Calculated properties

At the evGW@r2SCAN level, KLiCd3O4 [Cm] (on the lattice of KLiZn3O4) shows a calculated lowest direct bandgap of 2.501 eV.
According to HSE06 hybrid DFT, CsBrCl6 [C2/m, #12] has a calculated lowest direct bandgap of 2.914 eV.
At the HSE06+D3 level, C2N2Te [Cmce] shows a calculated lowest direct bandgap of 4.285 eV and a median energy of optical excitations of 8.682 eV.
Experiment gives GeP (C2/m) a band gap of 0.9 eV. According to MGGAC, GeP [R-3m] has a calculated lowest direct bandgap of 2.060 eV.